DFT results

| Formula | Space group | System | Theory | Remark | Result | measured |
|---|---|---|---|---|---|---|
| sodium uranium nitride (NaUN4) | R-3m | - | PBEsol | doubtful: the cell is unstable against strain in DFT | elastic constant C11 -24.51 GPa; elastic constant C12 353.5 GPa; elastic constant C13 16.46 GPa; elastic constant C33 59.70 GPa; elastic constant C44 21.39 GPa | - |
| intermetallic MgLa2 | I4/mmm | at 4.5 GPa | r2SCAN | - | density of states within about 0.2 eV of the Fermi level 0.953 states/eV per atom; mean Fermi velocity 4.067 10⁵ m/s | - |
| Ti2SSe3 | P21/m | - | HSE06 | doubtful: it includes the strain energy of another functional's geometry | energy relative to the Pmm2 order -5.312 meV/atom | - |
| hexagonal C40 titanium disilicide | - | at 3 GPa | r2SCAN | - | lattice constant a 4.673 Å; lattice constant c 6.526 Å; density 4.199 g/cm³; mean distance to the nearest neighbour 2.549 Å; shortest distance from Ti to its first shell of neighbours 2.570 Å; longest distance from Ti to its first shell of neighbours 2.738 Å | TiSi2 (Fddd) at ambient pressure: density = 4 g/cm³ (300 K); TiSi2 (P6422): a = 4.69, c = 6.49 Å (film, Bragg-Brentano X-ray diffraction) |
| intermetallic Nb2Co7 | C2/m | at 15 GPa | PBEsol | - | computed band gap 0.0 eV | - |
| intermetallic MoNi5 | P-62m | at 20 GPa | PBEsol | - | computed band gap 0.0 eV | - |
| vanadium oxide (V4O9) | Pnma | - | PBEsol | - | net magnetic moment 0.1 μB per atom | - |
| Y4Sb3Bi | P2/c | - | PET-OMat-S (machine-learned potential) | - | volume 30 Å³ per atom | - |
| barium bismuth oxide (Ba7Bi3O2) | I4/mmm | - | SevenNet-l3i5 (machine-learned potential) | without LO-TO splitting | highest zone-center phonon frequency 206 cm⁻¹ | - |
| RuCo2PtRh2Al6 | Pmm2 | - | r2SCAN | - | density of states within about 0.4 eV of the Fermi level 0.325 states/eV per atom | - |
| intermetallic TaCoPd6 | P-6m2 | on the lattice of TaNbPd6 | HSE06 | doubtful: the run may have ended in a false, metastable or unconverged electronic or spin state | density of states within about 0.2 eV of the Fermi level 0.423 states/eV per atom; spin polarisation near the Fermi level -38.07 % | - |
| niobium molybdenum silicide (NbMoSi) | Pnma | at 10 GPa | r2SCAN | - | longest distance from Mo to its first shell of neighbours 2.985 Å; change in volume -4.005 % | - |
| Al4SnGeTe2 | I-4 | +2.4% uniaxial strain along [110], other dimensions held | PBEsol | - | mean electron effective mass 0.13 electron masses | - |
| sodium silver gold selenide (Na2AgAuSe2) | P-6m2 | - | PBEsol | without LO-TO splitting | highest zone-center phonon frequency 184 cm⁻¹ | - |
| lithium indium oxide | R-3m | - | LDA | - | computed band gap 1.9 eV | LiInO2 (I41/amd): optical gap = 4.0 eV (from a Tauc plot, at an unstated temperature, by diffuse reflectance, on a powder) |
| intermetallic MnFePtNi | Pmmm | - | PBEsol | - | net magnetic moment 0.0 μB per atom | - |
| Pb3SiC6 | R3m | - | rev-vdW-DF2 | - | computed band gap 0.0 eV | - |
| KAsTe3 | Immm | - | HSE06 | - | computed band gap 0.0 eV | - |
| intermetallic Fe5Pt4Ni | Pmmm | - | r2SCAN | - | net magnetic moment 1.7 μB per atom | - |
| cubic ZrPt3 | - | - | rSCAN | - | volume 16 Å³ per atom | volume = 15.88 Å³/atom (diffraction) |
| intermetallic Ti8CoPd3 | P4/mmm | +2% biaxial strain in the (110) plane | r2SCAN | - | density of states within about 0.4 eV of the Fermi level 0.721 states/eV per atom; spin polarisation near the Fermi level 2.56 %; largest spin moment on one atom 1.216 μB | - |
| rhombohedral barium bismuthate | - | +2.4% shear strain between [0001] and [11-20] | HSE06 | doubtful: the cells may differ in a second way, such as a distortion that only some of them made, so their differences needn't come from the stated change | mean distance to the nearest neighbour 2.248 Å; shortest distance from Ba to its first shell of neighbours 2.706 Å; longest distance from Ba to its first shell of neighbours 2.790 Å | - |
| BaBiF6 | R-3m | at 8 GPa | r2SCAN | - | volume 15 Å³ per atom | - |
| intermetallic Zr6FeCd5 | Immm | at 4 GPa | HSE06 | - | volume 20 Å³ per atom | - |
| Bi3Sb2S2 | C2/m | - | r2SCAN | - | density 7.201 g/cm³; mean distance to the nearest neighbour 2.813 Å; lattice constant a 14.55 Å; lattice constant b 4.237 Å; lattice constant c 7.409 Å; β of the conventional cell 109.4 ° | - |
| AuAs3O8 | C2/m | - | HSE06 | - | computed band gap 1.8 eV | - |
| intermetallic Nb5W2 | R-3m | on the lattice of V5W2 | r²SCAN+D3(BJ)-ATM+SOC | - | density of states within about 0.2 eV of the Fermi level 0.657 states/eV per atom | - |
| Zn2SeTe | Pmmn | - | WC | doubtful: it includes the strain energy of another functional's geometry | formation energy -0.3 eV per atom | - |
| Mg2ZnAs2 | Ibam | -1.5% uniaxial strain along [001] | r2SCAN | - | computed smallest direct gap 0.462 eV | - |
| YFeC2 | P4/nmm | on the lattice of LuFeC2 | r2SCAN | doubtful | orbital moment of the most magnetic element 0.042 μB | - |
| cubic sodium tantalate | Pm-3m | - | BLYP | - | volume 13 Å³ per atom | volume = 12.15 Å³/atom (diffraction) |
| VSn2Pt2S10 | P-3m1 | - | r²SCAN+D3(BJ) | - | net magnetic moment 0.1 μB per atom | - |